DFT results

Measurements on BaZrF6 (Cmme) find a volume of 15.02 Å³/atom (293 K, diffraction).
Q: What does DFT-r2SCAN give for β-BaZrF₆?
A: The cell volume per atom is 15.0 Å3/atom.

Q: What does DFT-r2SCAN give for the point defect V(Pt)⁰ (8-fold site) in trigonal LaPt₄Ni [P-31m, trigonal] (periodic cell with 36 atoms)?
A: The mean outward relaxation of the nearest neighbours around the defect is -0.028 Å and the max. displacement of host atoms is 0.065 Å.

Q: What does DFT-HSE06 give for the (001) surface plane of orthorhombic Na₄TlI₅ [Immm, orthorhombic] (d_slab = 11.5 Å)?
A: The VBM depth below vacuum is 5.56 eV.

Q: What does PET-OMat-S (machine-learned potential) give for Ti3TaCoAl5 [P4mm]?
A: The E_f is -0.41 eV atom⁻¹.

Q: What does HISS give for the (11-20) surface plane of hexagonal Co₂AgAl [P-6m2, hexagonal] (d_slab = 5.3 Å)?
A: The net magnetic moment μ is 0.91 μB/atom.

Task: estimate the DFT-PBEsol result for the point defect Zn(Co) in cubic NbCo₄Cu [F-43m, cubic] (1 out of 16).
Answer: ΔE_sub 0.08 eV

Q: What does DFT-HSE06 give for the point defect Ta(Y) in tetragonal YAuO [P4/nmm, tetragonal] (1 out of 8)?
A: The ΔE_sub is 3.36 eV.

Q: What does DFT-PBEsol give for tetragonal Ba₃LaMg₁₀Si₆ [I4mm, tetragonal]?
A: The cell volume per atom is 24.2 Å3/atom.

Task: estimate the DFT-r2SCAN result for the (001) surface plane of marcasite-type NiSe₂ (d_slab = 3.6 Å).
Answer: work function φ 4.85 eV

Task: estimate the DFT-r2SCAN result for orthorhombic Nb₂Sn₃ [Cmce, orthorhombic].
Answer: density of states within about 0.4 eV of the Fermi energy 0.536 states/eV per atom

Q: What does r2SCAN+rVV10 give for a sheet of PtSe2 [R-3m] (1 layer)?
A: The computed Eg^dir is 1.801 eV.

Task: estimate the DFT-r2SCAN result for hexagonal YAuO₂ [P6₃/mmc, hexagonal].
Answer: a 3.555 Å and lattice constant c 12.07 Å

Task: estimate the DFT (LDA) result for the (101) surface plane of tetragonal Ba₃Mg₂ [P4/mmm, tetragonal] (d_slab = 8.4 Å).
Answer: work function φ 2.78 eV

Q: What does HSE03 give for Ca2PtAu [P4/mmm] (remark: doubtful)?
A: The density of states within about 0.2 eV of the Fermi energy is 0.335 states/eV per atom.

Q: What does SOGGA give for the (100) surface plane of tetragonal CaRh₂GaSi [P4/nmm, tetragonal] (d_slab = 6.2 Å)?
A: The density of states within about 0.2 eV of the Fermi energy is 0.449 states/eV per atom.

Q: What does DFT-PBEsol give for the point defect Te(As) (next to 3 Al and 1 In) in monoclinic In₅Al₃As₂Sb₆ [Pm, monoclinic] (1 out of 4) (remark: doubtful)?
A: The ΔE_sub is 0.33 eV.